Calculated properties

DFT (r2SCAN) predicts that the (311) facet of MoRu$_{2}$ [Cmcm] has a surface formation energy of 2.81 J m-2. r²SCAN+U predicts that LaFeTeO$_{6}$ [P312] has a total magnetic moment per atom of 0.00 μB/atom. rev-vdW-DF2 gives Zr$_{8}$Mo$_{15}$O$_{60}$(SO$_{4}$) [Cm] a mean atomic volume of 16.3 A^3/atom. r²SCAN+rVV10 gives LaB$_{6}$ [Pm$\bar{3}$m] a calculated density of 4.74 g/cm3, an E$_{hull}$ (compound itself excluded from the hull) of -179 meV atom⁻¹, an atomisation energy per atom of 6.64 eV atom⁻¹ and a total density of states (TDOS) at E$_{F}$ of 0.11 per eV per atom. Experiment gives it a density of 4.72 g/cm³ (cubic, CsCl type) and a cohesive energy of 6.249 eV per atom (atomisation enthalpy at 298 K, laser-induced fluorescence). hybrid DFT (HSE06) predicts that Ga$_{2}$SiSe [I$\bar{4}$2d] has a calculated lowest direct bandgap of 1.91 eV and a calculated E$_{g}$^SOC of 1.69 eV. hybrid DFT (HSE06) predicts that BiS2 [C2/m] has a calculated E$_{g}$ of 1.64 eV. Experimentally, it has a band gap of 1.1 eV (monoclinic high-pressure phase, powder, UV-Vis-NIR spectroscopy). DFT (r2SCAN) gives interstitial O in Hf5TiC5 [C2/m] an O–host binding energy for a single guest atom of 6.40 eV, an excess volume of the cell with one added O atom over the pristine cell of -1.0 Å^3 and a difference in total cell magnetic moment (with minus without one interstitial O atom) of 0.00 μB. RPBE predicts that the (001) surface of SrCoSi [P4/nmm] has a N adsorption energy (RPBE) of -1.26 eV. DFT (LDA) gives Zr3Ge [P42/n] a modulus of rigidity of 56 GPa and a Young's modulus of 147 GPa. hybrid DFT (HSE06) predicts that ZnInON [Pca2$_{1}$] has a calculated lowest direct bandgap of 1.34 eV. the Bethe-Salpeter equation (on r²SCAN's bands) predicts that CaBi$_{2}$O(BO$_{3}$)$_{2}$ [Pnma] has a S$_{1}$ exciton binding energy (BSE) of 0.382 eV, an energy offset ΔE of the lowest optically bright exciton from the lowest singlet state of 0.000 meV, a splitting between the lowest singlet and the first non-dark singlet of 0.000 meV, a total oscillator strength f$_{tot}$ of the first bright exciton of 0.95 per nm³, a f$_{osc}$ (first bright exciton, optimal polarization) of 2.8 per nm³ and a ΔE$_{ST}$ of 144.5 meV. r²SCAN+U predicts that La$_{2}$FeGaO$_{6}$ [P2$_{1}$/c] has a mean atomic volume of 12.1 A^3/atom. r²SCAN+rVV10 gives the (01$\bar{1}$5) facet of Ca$_{3}$YTe$_{4}$ [R$\bar{3}$m] a surface formation energy of 0.66 J m-2. DFT (PBEsol) predicts that the (321) facet of Hf$_{2}$Ge [I4/mcm] has a surface formation energy of 2.34 J m-2. r²SCAN+rVV10 gives the (21$\bar{3}$1) facet of Pd$_{20}$Sb$_{7}$ [R$\bar{3}$] a work function φ of 4.69 eV. optB88-vdW predicts that the (001) facet of Td-TaIrTe$_{4}$ has a surface formation energy of 0.20 J m-2. DFT (r2SCAN) gives neutral V$_\text{Mg}$ in MgGeAs$_{2}$ [I$\bar{4}$2d] (under magnesium-rich conditions) a defect formation energy of 3.47 eV. DFT (r2SCAN) gives Tb$_{2}$Pd$_{5}$Ge$_{2}$ [C2/m] a K$_{0}$ of 119 GPa. r²SCAN+rVV10 predicts that La2ZnBi4 [P-4m2] (remark: another defect is cheaper) has a formation energy of the most stable exchange antisite pair of 2.39 eV. DFT (r2SCAN) predicts that a dilute Cu solute in Hf2Nb2Rh [I4/mmm] has an enthalpy of solution of Cu of -0.41 eV, a heat of solution of copper at its solubility limit of 0.05 eV, a volume change per Cu solute atom of -0.1 Å^3 and an excess of the dissolution enthalpy at saturation over its element-referenced value of 0.46 eV. DFT (r2SCAN) gives ordered Mg$_{0.8}$Cd$_{0.2}$Se [Cmc2$_{1}$] a ΔH$_{f}$ of -1.33 eV atom⁻¹. DFT (r2SCAN) gives beta-NaCaAlF$_{6}$ a mean atomic volume of 12.9 A^3/atom. Experiment gives it a volume of 12.95 Å³/atom (diffraction). DFT (r2SCAN) gives NbO$_{2}$ [I4$_{1}$/a] (NSP calculation) a calculated lowest direct bandgap of 0.80 eV. DFT (r2SCAN) predicts that Na$_{4}$PbO$_{4}$ [P$\bar{1}$] has a modulus of rigidity of 23 GPa and a Young's modulus of 59 GPa. the study of adsorption in HSE06+D4 (starting from r²SCAN+rVV10's structures) predicts that the (100) surface of Sb2Se2S [Pnma] (slab: large) has an adsorption energy E$_{ads}$ of CO calculated using HSE06 with the D4 dispersion correction of -0.02 eV. the study of doping limits (r²SCAN, against HSE06's band edges) gives Bi$_{2}$P$_{4}$O$_{13}$ [C2/c] an E$_{C}$ − E$_{F}$ at the n-type doping limit of 1.43 eV. hybrid DFT (HSE06) gives pyrochlore Tb$_{2}$Ti$_{2}$O$_{7}$ a calculated density of 6.78 g/cm3 and an E$_{hull}$ (compound itself excluded from the hull) of 11 meV atom⁻¹. Experiment gives Tb2Ti2O7 (Fd-3m) a density of 6700 kg/m³. DFT (r2SCAN) gives ScFe$_{6}$Al$_{6}$ [Immm] a formation energy of the most stable exchange antisite pair of 0.67 eV. hybrid DFT (HSE06) gives Rb$_{6}$Si$_{2}$O$_{7}$ [P2$_{1}$/c] a calculated E$_{g}$ of 4.84 eV. DFT (r2SCAN) gives BaAu$_{2}$As$_{4}$ [Fddd] a mean atomic volume of 25.8 A^3/atom. r²SCAN+rVV10 predicts that Cd(H$_{2}$PO$_{3}$)$_{2}$·H$_{2}$O [P$\bar{1}$] has a total magnetic moment per atom of 0.00 μB/atom. DFT (r2SCAN) predicts that Sm$_{8}$Pd$_{7}$ZnSb$_{16}$ [I$\bar{4}$m2] has a calculated density of 8.50 g/cm3, an E$_{hull}$ (compound itself excluded from the hull) of 38 meV atom⁻¹ and a total density of states (TDOS) at E$_{F}$ of 0.55 per eV per atom.